Task: estimate the PBEsol+DMFT at 600 K with a fixed double counting result for ZrNi4P2 (P42/mnm).
Answer: DMFT magnetic-ion character of the band-edge states (lesser of the two edge values, 0 if there is no gap or a broad band defines it) 0.00 %

Q: What does r2SCAN meta-GGA give for rock-salt SnSe (Fm-3m)?
A: The compression modulus is 53 GPa.
Experimentally, SnSe (Pnma) has a bulk modulus of 31 GPa (isothermal).

Task: estimate the r2SCAN meta-GGA result for CaFeSi2O6 (C2/c).
Answer: elastic bulk modulus 118 GPa, modulus of rigidity 57 GPa and modulus of elasticity in tension 147 GPa
Experiment gives CaFeSi2O6 (C2/c) a bulk modulus of 117 GPa (hedenbergite, single crystal, 298 K, X-ray diffraction) and a shear modulus of 61.8 GPa (Brillouin scattering).

Q: What does r2SCAN meta-GGA give for HfTaBeSi (P21/m)?
A: The V/N is 15.0 Å³ per atom.

Q: What does r2SCAN meta-GGA give for the (010) surface of LiSi2N3 (Cmc21)?
A: The surface energy per unit area is 2.12 J/m^2.

Task: estimate the a fit to the RPA's screening (on r²SCAN's bands) result for InTeS (P21/c).
Answer: inverse screening length 1.20 Å⁻¹

Task: estimate the r²SCAN+rVV10 result for HgSO4·H2O (Pna21).
Answer: calculated band gap E_g 2.61 eV

Q: What does r2SCAN meta-GGA give for Ba2SeO5 (Fmm2)?
A: The modulus of rigidity is 19 GPa and the modulus of elasticity in tension is 49 GPa.